First-principles data

Within PBEsol, the magnesium cadmium tin selenide Mg₂CdSnSe₄ (Pmm2) is found to have a volume of 22.5 Å³ per atom.
Within AM05, zinc telluride (ZnTe) (P6₄22) is found to have a volume of 25.4 Å³ per atom. Experiment gives ZnTe (F-43m) a volume of 28.22 Å³/atom (diffraction).